When Pb$_{2}$SnHfO$_{6}$ (No. 160) is calculated with DFT-PBE, the lattice constant a is 5.862 Å, the lattice constant c is 14.57 Å, the density is 9.276 g/cm³, the mean distance to the nearest neighbour is 2.138 Å, the shortest distance from O to its first shell of neighbours is 2.039 Å and the longest distance from O to its first shell of neighbours is 2.141 Å.
When orthorhombic barium indate is calculated with DFT-PBEsol, the lattice constant a is 16.53 Å, the lattice constant b is 6.135 Å, the lattice constant c is 5.955 Å, the density is 6.426 g/cm³ and the mean distance to the nearest neighbour is 2.208 Å. As measured, it has a = 16.754, b = 6.105, c = 5.973 Å (diffraction, on the paper's own axes).
When InCu$_{7}$O$_{4}$ (No. 10) (+1.5% biaxial strain in the (100) plane) is calculated with DFT-PBE, the lattice constant a is 4.314 Å, the lattice constant b is 6.029 Å, the lattice constant c is 6.935 Å, the density is 5.830 g/cm³, the mean distance to the nearest neighbour is 1.924 Å and the shortest distance from Cu to its first shell of neighbours is 1.858 Å.
When ZrVCSi (No. 160) is calculated with DFT-r2SCAN, the lattice constant a is 3.143 Å, the lattice constant c is 19.50 Å, the density is 5.442 g/cm³ and the mean distance to the nearest neighbour is 2.259 Å.
When Mg$_{14}$AgSb (No. 187) is calculated with DFT-r2SCAN (remark: doubtful: the k-mesh, or the interpolation on it, may be too coarse), the lattice constant a is 6.272 Å and the lattice constant c is 10.22 Å.
We ran PBE+D3(BJ) on tungsten disulphide (WS$_{2}$) (No. 194) (at 2 GPa) and found that its lattice constant a is 3.137 Å, its lattice constant c is 11.87 Å, its density is 8.143 g/cm³, its mean distance to the nearest neighbour is 2.401 Å, its shortest distance from W to its first shell of neighbours is 2.401 Å and its longest distance from W to its first shell of neighbours is 2.401 Å. When WS2 (tungstenite, P63/mmc) at ambient pressure is measured, a = 3.18 Å and the density is 7.732 g/cm³ (calculated from X-ray cell).
We ran DFT-r2SCAN on Li$_{5}$NCl$_{2}$ (No. 166) and found that its lattice constant a is 3.623 Å, its lattice constant c is 28.56 Å, its density is 1.835 g/cm³, its mean distance to the nearest neighbour is 2.186 Å, its shortest distance from Cl to its first shell of neighbours is 2.505 Å and its longest distance from Cl to its first shell of neighbours is 2.560 Å.
We ran r²SCAN+D3(BJ) on WReSe3Te (P3m1) (at 6 GPa) and found that its lattice constant a is 3.338 Å, its lattice constant c is 12.35 Å, its density is 10.23 g/cm³, its mean distance to the nearest neighbour is 2.532 Å and its mean distance from the W site to its 6 nearest neighbours is 2.604 Å.
We ran DFT-PBEsol on molybdenum borocarbide (Mo$_{2}$BC) (No. 119) (+1% biaxial strain in the (001) plane) and found that its lattice constant a is 3.131 Å, its lattice constant c is 16.25 Å, its density is 8.952 g/cm³, its mean distance to the nearest neighbour is 2.080 Å, its shortest distance from Mo to its first shell of neighbours is 2.284 Å and its longest distance from Mo to its first shell of neighbours is 2.425 Å. Experiment gives unstrained Mo2BC (Cmcm) a density of 8.74 g/cm³ (from unit cell).
We ran DFT-PBEsol on Ni$_{3}$Fe (No. 166) (-1.5% biaxial strain in the (0001) plane) and found that its lattice constant a is 2.421 Å, its lattice constant c is 24.38 Å, its density is 9.337 g/cm³, its mean distance to the nearest neighbour is 2.421 Å, its shortest distance from Fe to its first shell of neighbours is 2.421 Å and its longest distance from Fe to its first shell of neighbours is 2.464 Å.
When Zr$_{3}$PtS$_{8}$ (No. 166) is calculated with DFT-PBE, the lattice constant a is 7.409 Å, the lattice constant c is 17.23 Å, the density is 4.411 g/cm³, the mean distance to the nearest neighbour is 2.498 Å, the shortest distance from Zr to its first shell of neighbours is 2.566 Å and the longest distance from Zr to its first shell of neighbours is 2.582 Å.
When CdHgZn$_{2}$S$_{4}$ (No. 156) is calculated with DFT-r2SCAN, the lattice constant a is 3.970 Å, the lattice constant c is 26.43 Å, the density is 5.267 g/cm³, the mean distance to the nearest neighbour is 2.398 Å, the shortest distance from Cd to its first shell of neighbours is 2.506 Å and the longest distance from Cd to its first shell of neighbours is 2.534 Å.
We ran DFT-PBEsol on LiMnAs (No. 129) (+1% biaxial strain in the (001) plane) and found that its lattice constant a is 4.112 Å, its lattice constant c is 6.027 Å, its density is 4.457 g/cm³, its mean distance to the nearest neighbour is 2.527 Å, its shortest distance from Mn to its first shell of neighbours is 2.480 Å and its longest distance from Mn to its first shell of neighbours is 2.480 Å. Experimentally, unstrained LiMnAs (LiMnP type, P4/nmm) has a density of 4.02 g/cm³ (measured density). Experimentally, unstrained LiMnAs (P4/nmm) has a = 4.262 Å (10 K, neutron powder diffraction).
When Ga$_{3}$AlP$_{4}$ (No. 160) (at 3 GPa) is calculated with DFT-PBE, the lattice constant a is 3.847 Å, the lattice constant c is 75.36 Å, the density is 3.713 g/cm³, the mean distance to the nearest neighbour is 2.355 Å, the shortest distance from Ga to its first shell of neighbours is 2.354 Å and the longest distance from Ga to its first shell of neighbours is 2.361 Å.
We ran DFT-PBEsol on ScPb2SbO6 (P4/mmm) (-1% uniaxial strain along [110]) and found that its lattice constant a is 5.699 Å, its lattice constant c is 4.079 Å, its density is 8.490 g/cm³, its mean distance to the nearest neighbour is 2.155 Å, its shortest distance from Sc to its first shell of neighbours is 2.039 Å and its longest distance from Sc to its first shell of neighbours is 2.098 Å.
When AuCu3-type LuGa$_{3}$ is calculated with DFT-PBE, the lattice constant a is 4.219 Å, the density is 8.495 g/cm³ and the mean distance to the nearest neighbour is 2.983 Å. In experiments on it, a = 4.19 Å (Cu3Au type).